Simulation summary

PET-OMat-S (machine-learned potential) gives Mn2AlB2 MAB phase (-1% axial strain in the [100] direction) a wavenumber of the lowest-lying optical phonon at the Brillouin zone centre (negative if imaginary) of 212.5 cm^-1.
PBEsol+DMFT predicts that HfMo3C2N2 in P3m1, #156 has a calculated VBM–CBM gap of 0.00 eV.
CAM-B3LYP gives monoclinic As2Te3 a calculated VBM–CBM gap of 3.11 eV. Experimentally, it has a band gap of 1.0 eV (monoclinic, 0 K).
PET-MAD-S 1.6 (machine-learned potential) predicts that Ge4SSeTe2 in R-3m, #166 has an E_form of -0.06 eV/atom.
DFT (r2SCAN) gives TaMnIr2 in P4/mmm, #123 (remark: doubtful: it relaxed to a cell whose proportions differ from the given one's by over 8%) a cell volume per atom of 14.9 A^3/atom.
DFT (PBEsol) gives Rb2TeBr3Cl3 in Cm, #8 an average high-frequency dielectric constant of 3.778 and a static refractive index n(0) averaged over directions of 1.944.
DFT (LDA) predicts that InHCl2 in R-3m, #166 has a cell volume per atom of 29.3 A^3/atom.
DD-RSH-CAM predicts that Ba2MgH6 in Fm-3m has a calculated direct band gap of 4.120 eV.
r2SCAN+rVV10 predicts that zircon-type LuVO4 in I41/amd, #141 has a calculated direct band gap of 3.241 eV. In the lab, it shows a band gap of 3.87 eV (luminescence excitation spectra).
DFT (r2SCAN) gives TiNbVW in F-43m an a of 6.335 Å, a ρ of 9.811 g/cc, an average distance from each atom to its closest neighbor of 2.743 Å, a smallest first-neighbour distance of vanadium of 2.743 Å and a largest V–ligand distance in the first coordination shell of 2.743 Å.
HSE03 predicts that AuCu2AsTe4 in I-42m, #121 (lattice parameters set to AgCu2AsTe4 values) has a near-Fermi-level density of states (DOS, window half-width ≈ 0.2 eV) of 0.110 states/eV per atom.
MACE-MPA-0 (machine-learned potential) gives GaAl3Sb3As in R3m a wavenumber of the lowest-lying optical phonon at the Brillouin zone centre (negative if imaginary) of 42.31 cm^-1.
hybrid DFT (HSE06) gives VW3 in Immm, #71 (remark: doubtful: it includes the strain energy of another functional's geometry) an E_form of -0.09 eV/atom.
DD-r2SCANH gives Ba2HfS2Se2 in I4/mmm, #139 ((001) plane strained biaxially by +1.2%) a calculated VBM–CBM gap of 1.81 eV.
r2SCAN+D3(BJ)-ATM gives InAl3PAs3 in Pmm2, #25 (external pressure of 8 GPa) a cell volume per atom of 21.3 A^3/atom.
r2SCAN+D3(BJ) gives TiSn3S6Te2 in P3m1, #156 an a of 3.692 Å, a lattice constant c of 24.64 Å, a ρ of 4.862 g/cc and an average distance from each atom to its closest neighbor of 2.598 Å.